| crystal | symmetry | system | experiment | theory | remark | result |
|---|---|---|---|---|---|---|
| monoclinic MgGeF4 | C2 | - | - | r²SCAN+rVV10 | - | mean Mg on-site force constant 201 N/m; mean Ge on-site force constant 221 N/m; mean F on-site force constant 121 N/m |
| trigonal Ta2MoO6 | P-31m | - | - | r²SCAN+U | - | cell volume per atom 12 Å³ per atom |
| tetragonal RuIn3 | P42/mnm | - | Debye temperature 258 K (single crystal, calorimetric, specific heat) | r2SCAN | - | max. phonon frequency 266 cm^-1; maximum ω_LO(Γ) 266 cm^-1; average phonon frequency ⟨ω⟩ 132 cm^-1; Debye temperature from the first moment of the phonon density of states 254 K; largest phonon band gap 0 cm^-1; ZPE 24.6 meV per atom |
| rhombohedral Sc2Zr5O13 | R3 | - | - | r2SCAN | - | distance between the nearest scandium and oxygen atoms 2.07 Å; distance between the nearest zirconium and oxygen atoms 2.07 Å |
| orthorhombic MnFeGaO4 | Imma | 300 K | - | r²SCAN+U | - | lattice contribution to the thermal conductivity parallel to a 15 W/m-K; b-axis lattice thermal conductivity 16 W/m-K; c-axis phonon thermal conductivity k_ph 16 W/m-K |
| monoclinic Cu2Al2Te3S | C2 | - | - | r²SCAN+rVV10 | - | cell volume per atom 25 Å³ per atom |
| rhombohedral Bi3InS6 | R3m | - | - | r²SCAN+rVV10 | - | one-dimensional r.m.s. amplitude of vibration of bismuth atoms at 298 K 0.107 Å; one-dimensional r.m.s. amplitude of vibration of indium atoms at 298 K 0.123 Å; one-dimensional r.m.s. amplitude of vibration of sulfur atoms at 298 K 0.111 Å |
| orthorhombic TaFeP | Pnma | - | - | r²SCAN+SOC | The undoped crystal's own electrons and holes change the coefficient by 10 μV/K or more up to 10²¹ per cm³ at 300 K, up to 10²¹ at 600 K and up to 10²¹ at 900 K, and the second set's often at heavier doping and lower temperature too. Those values, of which some even have their sign reversed, hang on the overlap, and on giving electrons and holes the same relaxation time. r2SCAN can close a real gap. HSE06 gives these bands no gap | S_a (undoped, 300 K) 0 μV K⁻¹; S_a (undoped, 600 K) -1 μV K⁻¹; S_a (undoped, 900 K) -4 μV K⁻¹; intrinsic Seebeck coefficient along the b axis at 300 K -13 μV K⁻¹; intrinsic Seebeck coefficient along the b axis at 600 K -18 μV K⁻¹; intrinsic Seebeck coefficient along the b axis at 900 K -16 μV K⁻¹ |